DFT results

Formula	Space group	Case	Method	Remark	Result	experimental value
Pb₂Zn₂S₃Se	P3m1, no. 156	-	DFT-PBEsol	-	E_f -0.49 eV per atom	-
InAlSb₂	P4̄m2, no. 115	-	DFT-PBEsol	-	ΔE relative to F4̄3m -5.11 meV per atom	-
Sn₃Pb₅Si₄	P3m1, no. 156	-	PET-MAD-S 1.6 (machine-learned potential)	doubtful: it relaxed to a cell whose proportions differ from the given one's by over 8%; without LO-TO splitting	top zone-centre optical mode 461 cm-1	-
GaSb	-	under an applied pressure of 2 GPa	GW (G₀W₀@PBE)	-	calculated minimum direct band gap 0.931 eV	GaSb (F-43m) at ambient pressure: band gap = 0.67 eV
akimotoite (MgSiO₃)	R3̄, no. 148	-	DFT-PBEsol	-	volume per atom 8.8 Å³/atom	volume = 8.75 Å³/atom (diffraction)
Pb₂ZrTiO₆	P4/mmm, no. 123	-	DFT-PBEsol	doubtful	m_h* (harmonic average over directions) 0.457 m0	-
Zr₂InB	P6₃/mmc, no. 194	fixed Zr₂InC cell	DFT-r2SCAN	-	DOS near E_F (about ±0.2 eV) 0.581 states/eV per atom	-
WTiO4	Cmmm	-	DFT (LDA)	doubtful: it includes the strain energy of another functional's geometry	E_f -2.80 eV per atom	-
BSb	-	sheet, +3.6% biaxial strain in its plane	DFT-r2SCAN	-	electron affinity (EA) 4.28 eV	-
FeCoB₂	Pmn2₁, no. 31	-1.5% [010] uniaxial strain	DFT-PBEsol	-	cell parameter a 3.005 Å; unit-cell parameter b 5.137 Å; c-axis length 3.938 Å; theoretical density 7.452 g/cm3; average nearest-neighbour interatomic distance 1.953 Å; shortest bond length from Fe to its first coordination sphere 2.098 Å	-
Sn₄GeSi₇	Cm, no. 8	-1% [010] uniaxial strain	DFT-PBEsol	-	DOS near E_F (about ±0.4 eV) 0.169 states/eV per atom; elastic strain energy 0.545 meV per atom; uniaxial stress (tension positive) -0.638 GPa	-
KInSe₂	I4̄2d, no. 122	-	MACE-MPA-0 (machine-learned potential)	-	volume per atom 34.3 Å³/atom	KInSe2 (C2/c): volume = 31.17 Å³/atom (diffraction)
Na₆CSe	P6̄m2, no. 187	-	PET-MAD-S 1.6 (machine-learned potential)	-	volume per atom 22.3 Å³/atom	-
WMo₂	P3̄m1, no. 164	under biaxial strain of +2.4% in the (0001) plane	DFT-PBEsol	-	DOS near E_F (about ±0.2 eV) 0.583 states/eV per atom; mean magnitude of the group velocity on the Fermi surface 7.133 10⁵ m/s; elastic strain energy 24.16 meV per atom; mean in-plane normal stress in the tension-positive convention 10.56 GPa	-
HfPt₂Se₆	P3̄m1, no. 164	-1% [11̄00] uniaxial strain	DFT (LDA)	-	DOS near E_F (about ±0.2 eV) 0.143 states/eV per atom	-
SnGeSb₄Te₈	R3̄m, no. 166	-	rev-vdW-DF2	-	volume per atom 31.9 Å³/atom	-
AuBr	P4₂/ncm, no. 138	under biaxial strain of +1.2% in the (001) plane	PBE+D3(BJ)	-	m_h* (harmonic average over directions) 0.675 m0; elastic strain energy 0.569 meV per atom; mean in-plane normal stress in the tension-positive convention 0.284 GPa	-
GaP	-	-1% [110] uniaxial strain	PBE0@PBE	-	calculated minimum direct band gap 3.439 eV	unstrained GaP (F-43m): smallest direct gap = 2.77 eV (E0 transition)
HgZn₂SeTe₂	P3m1, no. 156	under biaxial strain of -3.6% in the (0001) plane	DFT-PBEsol	-	cell parameter a 4.137 Å; c-axis length 10.87 Å; theoretical density 6.856 g/cm3; average nearest-neighbour interatomic distance 2.550 Å; shortest bond length from Te to its first coordination sphere 2.582 Å; longest Te–X distance (X = first-shell neighbor) 2.752 Å	-
SiGe	Pmma, no. 51	under biaxial strain of -0.5% in the (001) plane	HSE06@PBE	-	calculated energy gap 0.84 eV	Si0.5Ge0.5 (alloy, amorphous): optical gap = 1.45 eV (film, hydrogenated a-Si,Ge:H, about 50 at.% Ge, glow discharge, Tauc plot)
WMoN2	P-6m2	-	DFT-PBEsol	-	DOS near E_F (about ±0.2 eV) 0.541 states/eV per atom; mean magnitude of the group velocity on the Fermi surface 6.212 10⁵ m/s	-
zinc-blende BP	-	-	HSE06@PBE	-	calculated energy gap 1.99 eV	band gap = 2.0 eV (300 K)
cotunnite HfO2	Pnma	-2.25% biaxial strain in the (100) plane, other dimensions held	r²SCAN+rVV10	-	calculated minimum direct band gap 3.765 eV	unstrained HfO2 (phase not stated): smallest direct gap = 5.9 eV
Ta₂Nb₄AsP₅	Imm2, no. 44	under biaxial strain of +0.75% in the (001) plane	DFT-PBEsol	-	volume per atom 15.9 Å³/atom	-
TaAs	I41md	-3% biaxial strain in the (110) plane	PET-OMat-S (machine-learned potential)	-	volume per atom 16.8 Å³/atom	-
TiGe	Fm-3m	on the lattice of ZrGe	PET-MAD-S 1.6 (machine-learned potential)	without LO-TO splitting	top zone-centre optical mode 219 cm-1	-
Ga₃AlSb₄	Cm, no. 8	under biaxial strain of +1.2% in the (001) plane	DFT-PBEsol	-	volume per atom 29.2 Å³/atom	-
TiMoAl₆	P4/mmm, no. 123	under biaxial strain of -2.4% in the (001) plane	EAM (force field)	-	elastic strain energy 4.796 meV per atom; mean in-plane normal stress in the tension-positive convention -1.964 GPa	-
ZnGe3O7	C2	-	MACE-MPA-0+D3(BJ) (machine-learned potential)	without LO-TO splitting	top zone-centre optical mode 846 cm-1	-
PtNiSi₂	P2₁, no. 4	under biaxial strain of +3% in the (001) plane	DFT-PBEsol	doubtful	elastic strain energy 13.62 meV per atom	-
Ta₄WTi₂C₇	Cm, no. 8	-	WC	doubtful: it includes the strain energy of another functional's geometry	E_f -0.73 eV per atom	-
CdMgSe₂	P3m1, no. 156	-	DFT-PBE	-	calculated minimum direct band gap 1.292 eV	-